Co4F3Li3O4 [I4/mmm] (-2% biaxial strain in the (001) plane) was studied in GGA-PBE, where its volume equals 9.1 A^3/atom.
C15 Zn2Zr (at 4 GPa) was studied in LDA, where its volume equals 15.0 A^3/atom. In experiments on Zn2Zr (Fd-3m) at ambient pressure, the volume is 16.86 Å³/atom (diffraction).
YBiV2O8 [I-4m2] (+3% biaxial strain in the (110) plane) was studied in CHGNet 0.3.0 (machine-learned potential), where its volume equals 14.6 A^3/atom.
Within PET-OMAD-S (machine-learned potential), HgZnTe2 [P3m1] is found to have a volume of 31.2 A^3/atom.
Within rev-vdW-DF2, HfS8VZr2 [P3m1] is found to have a volume of 21.0 A^3/atom.
Within GGA-PBE, MoTi [Pm-3m] is found to have a volume of 15.9 A^3/atom.
B5N6Sb [P-6m2] was studied in PBE+D3(BJ), where its volume equals 11.0 A^3/atom.
Pb2S3Sn [I4/mmm] (+0.75% uniaxial strain along [001]) was studied in PET-OMAD-S (machine-learned potential), where its volume equals 25.2 A^3/atom.
Within Tersoff (force field), ordered Ge0.25Si0.75 [P3m1] (at 0.5 GPa) is found to have a volume of 20.5 A^3/atom.
Within AM05, L10 FePd [P4/mmm] is found to have a volume of 13.1 A^3/atom.
Ge4SSe3 [Pm] was studied in rev-vdW-DF2, where its volume equals 22.9 A^3/atom.
Within SevenNet-0 (machine-learned potential), BaSrRuO4 [I4mm] is found to have a volume of 15.0 A^3/atom.
Within r²SCAN, BrKO3 [R3m] is found to have a volume of 16.8 A^3/atom. Measurements on it find a volume of 16.95 Å³/atom (diffraction).
Within SevenNet-0 (machine-learned potential), AgCuSn2 [P-3m1] is found to have a volume of 21.6 A^3/atom.
Within PET-OMAD-S+D3(BJ) (machine-learned potential), ordered Sc0.6Al0.4N [R-3m] (+2.4% biaxial strain in the (0001) plane) is found to have a volume of 10.1 A^3/atom.
Within MACE-MPA-0 (machine-learned potential), Fe3Mn [C2/m] is found to have a volume of 10.7 A^3/atom.
Within r²SCAN, ordered PbS0.9Se0.1 [C2/m] (+3% uniaxial strain along [001]) is found to have a volume of 27.2 A^3/atom.
Within GGA-PBE, antifluorite Na2S [Fm-3m] is found to have a volume of 23.6 A^3/atom. In experiments on Na2S (Fm-3m), the volume is 23.39 Å³/atom (diffraction).
Within GGA-PBEsol, GeLa2O7Si [Cm] is found to have a volume of 15.2 A^3/atom.
CaO7Sr2Ti2 [I4mm] (+1.5% uniaxial strain along [001]) was studied in rigid-ion Morse (force field), where its volume equals 12.8 A^3/atom.
LaPt5 [P6/mmm] was studied in r²SCAN, where its volume equals 18.7 A^3/atom. Measurements on it find a volume of 18.42 Å³/atom (diffraction).
Within r²SCAN+rVV10, ordered Si0.5Sn0.5 [I-4m2] is found to have a volume of 21.4 A^3/atom.
Within PET-MAD-S 1.6 (machine-learned potential), BaO6SnZr2 [P4/mmm] is found to have a volume of 14.6 A^3/atom.
Within PET-OMat-S (machine-learned potential), CrP8V [C2] is found to have a volume of 15.4 A^3/atom.